Computed values

When MgZnO2 (space group P3m1) (+4.5% uniaxial strain along [0001]) is calculated with DFT (LDA) (remark: doubtful), the directional harmonic mean hole mass ⟨1/m$_h$*⟩⁻¹ is 0.755 mₑ.

We ran DFT-PBE on ordered Mg$_{0.5}$Cd$_{0.5}$Se (space group R-3m, No. 166) (remark: doubtful) and found that its directional harmonic mean hole mass ⟨1/m$_h$*⟩⁻¹ is 0.914 mₑ.

Experiment gives unstrained AlSb (F-43m) a hole mass of 0.4 m_e, a shear modulus of 31.9 GPa and a Young's modulus of 83 GPa (polycrystal, 298 K). We ran DFT-PBEsol on zinc-blende aluminium antimonide (+3.6% shear strain between [001] and [110]) and found that its directional harmonic mean hole mass ⟨1/m$_h$*⟩⁻¹ is 0.178 mₑ, its G$_{VRH}$ is 29.15 GPa, its Young's modulus (Voigt–Reuss–Hill average) is 74.01 GPa, its strain energy is 4.396 meV per atom and its σ$_{shear}$ is 1.342 GPa.

When NaLi3I4 (space group Pm-3m) is calculated with DFT-PBEsol (remark: doubtful), the directional harmonic mean hole mass ⟨1/m$_h$*⟩⁻¹ is 0.667 mₑ.

We ran DFT-PBE on Ga$_2$AlAs$_2$Sb (space group I-4m2, No. 119) and found that its directional harmonic mean hole mass ⟨1/m$_h$*⟩⁻¹ is 0.083 mₑ.

We ran GFN1-xTB (tight binding) on ordered Ge$_{0.25}$Si$_{0.75}$ (space group P3m1, No. 156) (+1.6% biaxial strain in the (0001) plane) and found that its directional harmonic mean hole mass ⟨1/m$_h$*⟩⁻¹ is 0.310 mₑ, its strain energy is 6.043 meV per atom and its avg. in-plane stress (+ = tension) is 2.611 GPa.

When Ca$_3$NSb (space group Pm-3m, No. 221) (+1.6% uniaxial strain along [001], other dimensions held) is calculated with DFT-PBEsol, the directional harmonic mean hole mass ⟨1/m$_h$*⟩⁻¹ is 0.148 mₑ, the strain energy is 2.264 meV per atom and the longitudinal stress in uniaxial tension (+) or compression (−) is 2.007 GPa.

In experiments on GeO2 (P42/mnm) at ambient pressure, the C12 is 188.2 GPa (single crystal, ultrasonics). In experiments on GeO2 (rutile structure, P42/mnm) at ambient pressure, the C11 is 337.2 GPa (298 K). In experiments on GeO2 (tetragonal, P42/mnm) at ambient pressure, the shear modulus is 150 GPa (isotropic average) and the Young's modulus is 378 GPa (isotropic average). When rutile germanium oxide (at 3 GPa) is calculated with DFT-PBEsol, the directional harmonic mean hole mass ⟨1/m$_h$*⟩⁻¹ is 1.251 mₑ, the G$_{VRH}$ is 133.1 GPa, the Young's modulus (Voigt–Reuss–Hill average) is 338.2 GPa, the elastic stiffness constant C$_{11}$ is 305.5 GPa and the elastic stiffness constant C$_{12}$ is 195.8 GPa.

We ran DFT (LDA) on spinel HgAl$_2$S$_4$ (remark: doubtful) and found that its directional harmonic mean hole mass ⟨1/m$_h$*⟩⁻¹ is 0.292 mₑ.

When rutile-type silicon dioxide (-3.6% uniaxial strain along [110]) is calculated with GLLB-SC, the directional harmonic mean hole mass ⟨1/m$_h$*⟩⁻¹ is 1.351 mₑ.

When beta-sodium azide is calculated with mBJ, the directional harmonic mean hole mass ⟨1/m$_h$*⟩⁻¹ is 2.954 mₑ.

We ran DFT (r2SCAN) on BeZnS$_2$ (space group P-4m2, No. 115) (-2.4% uniaxial strain along [100]) and found that its directional harmonic mean hole mass ⟨1/m$_h$*⟩⁻¹ is 0.460 mₑ.